{"formula": "Mo5As2P3", "sg": "P-6m2", "xc": "N12", "atomic volume [Å^3/atom]": 14.5}
{"formula": "TaKO3", "sg": "R-3", "xc": "PET-OMAD-S (machine-learned potential)", "structural energy difference relative to the Pm-3m form [meV atom⁻¹]": 48.71}
{"formula": "Hf2Mn3Ga", "sg": "R-3m", "case": "-0.5% biaxial strain in the (0001) plane", "xc": "PET-OMat-S (machine-learned potential)", "lowest optical-branch frequency at the BZ center (negative for an imaginary mode) [cm^-1]": 122.7}
{"formula": "SnS2", "sg": "Fd-3m", "xc": "HSE06", "lowest optical-branch frequency at the BZ center (negative for an imaginary mode) [cm^-1]": 64.14}
{"formula": "scheelite-type YVO4", "sg": "I41/a", "case": "-1% biaxial strain in the (100) plane", "xc": "MACE-MPA-0+D3(BJ) (machine-learned potential)", "strain-induced change in total energy [meV atom⁻¹]": 1.547, "average in-plane stress (σ_xx + σ_yy)/2 (tensile > 0) [GPa]": -2.031}
{"formula": "Al4PAs2Sb", "sg": "P-4m2", "xc": "GFN1-xTB (tight binding)", "remark": "without LO-TO splitting", "highest Γ-point phonon frequency [cm^-1]": 405}
{"formula": "NbAlBa2O6", "sg": "Fm-3m", "xc": "OFR2", "atomic volume [Å^3/atom]": 12.5}
{"formula": "Cu3SrSi2", "sg": "P6/mmm", "xc": "HSE06", "DOS within ~0.2 eV of E_F [states/eV per atom]": 0.337}
{"formula": "NiIrMo2", "sg": "P4/mmm", "xc": "PBEsol", "Debye temperature derived from elastic moduli [K]": 454.2}
{"formula": "SO2", "sg": "Ama2", "xc": "PBEsol", "atomic volume [Å^3/atom]": 14.7, "experimental value": "SO2 (Aea2): volume = 18.45 Å³/atom (143 K, diffraction)"}
{"formula": "wurtzite CdS", "case": "+1% uniaxial strain along [0001]", "xc": "PBEsol", "calculated lowest direct bandgap [eV]": 1.059, "experimental value": "unstrained CdS (hexagonal, P63mc): band gap = 2.42 eV"}
{"formula": "SnHg2GeP4", "sg": "I-4", "xc": "MACE-MPA-0 (machine-learned potential)", "remark": "without LO-TO splitting", "highest Γ-point phonon frequency [cm^-1]": 314}
{"formula": "B2NP", "sg": "R3m", "case": "+4.5% biaxial strain in the (10-10) plane, other dimensions held", "xc": "WC", "strain-induced change in total energy [meV atom⁻¹]": 58.74, "average in-plane stress (σ_xx + σ_yy)/2 (tensile > 0) [GPa]": 21.30}
{"formula": "AuRbKBr3F", "sg": "Pm", "xc": "r²SCAN", "atomic volume [Å^3/atom]": 30.2}
{"formula": "AlIn4Sb3P2", "sg": "Cm", "xc": "r²SCAN", "density [g cm⁻³]": 5.073, "mean nearest-neighbor separation [Å]": 2.582, "a-axis length [Å]": 22.71, "b [Å]": 4.402, "c [Å]": 6.206, "lattice parameter β (conventional cell) [degrees]": 105.5}
{"formula": "Sc2CH2", "sg": "P-3m1", "xc": "HSE06+D3(BJ)", "E_f [eV per atom]": -0.81}
{"formula": "α-SrSiO3", "sg": "C2/c", "case": "+3.6% biaxial strain in the (001) plane", "xc": "HSE06", "calculated lowest direct bandgap [eV]": 6.245}
{"formula": "cubic double perovskite NbAlSr2O6", "case": "+1.6% uniaxial strain along [110]", "xc": "LDA (VWN)", "calculated lowest direct bandgap [eV]": 2.926}
{"formula": "GeCu2O4", "sg": "C2/c", "xc": "B1WC", "total magnetic moment per atom [μ_B/atom]": 0.00}
{"formula": "Pd4Se", "sg": "P-421c", "case": "+1.2% uniaxial strain along [001]", "xc": "AM05", "atomic volume [Å^3/atom]": 15.3}
{"formula": "Ga3Ru2Sr", "sg": "P6/mmm", "xc": "HSE06", "atomic volume [Å^3/atom]": 18.3}
{"formula": "AlB2-type YB2", "sg": "P6/mmm", "xc": "LDA", "atomic volume [Å^3/atom]": 11.6, "experimental value": "volume = 11.98 Å³/atom (diffraction)"}
{"formula": "AlGa2BN4", "sg": "P-42m", "xc": "PET-OMat-S (machine-learned potential)", "atomic volume [Å^3/atom]": 9.8}
{"formula": "Ca4N2BrI", "sg": "R-3m", "xc": "r²SCAN", "E_f [eV per atom]": -1.56}
{"formula": "GeSi3", "sg": "Cmme", "xc": "HISS", "calculated band gap [eV]": 0.93}
{"formula": "SnMgPSb", "sg": "I212121", "xc": "LDA", "atomic volume [Å^3/atom]": 28.2}
{"formula": "Co2YGe2", "sg": "I4/mmm", "xc": "PET-OMAD-S (machine-learned potential)", "atomic volume [Å^3/atom]": 15.2}
{"formula": "PbZr2Y2Sb", "sg": "Imma", "xc": "vdW-DF-C09", "remark": "doubtful: it includes the strain energy of another functional's geometry", "E_f [eV per atom]": -0.68}
{"formula": "Sn2ZrS3Se3", "sg": "P3m1", "case": "+1.5% uniaxial strain along [11-20], other dimensions held", "xc": "evGW0@r²SCAN", "calculated band gap [eV]": 1.45}
{"formula": "MgCd3S4", "sg": "P-43m", "xc": "AM05", "calculated band gap [eV]": 1.62}
{"formula": "ZnHg3Se2Te2", "sg": "R3m", "xc": "PET-MAD-S 1.6 (machine-learned potential)", "lowest optical-branch frequency at the BZ center (negative for an imaginary mode) [cm^-1]": 18.75}
{"formula": "GaIn3Se2S2", "sg": "R3m", "case": "+2% biaxial strain in the (0001) plane", "xc": "rev-vdW-DF2", "atomic volume [Å^3/atom]": 27.6}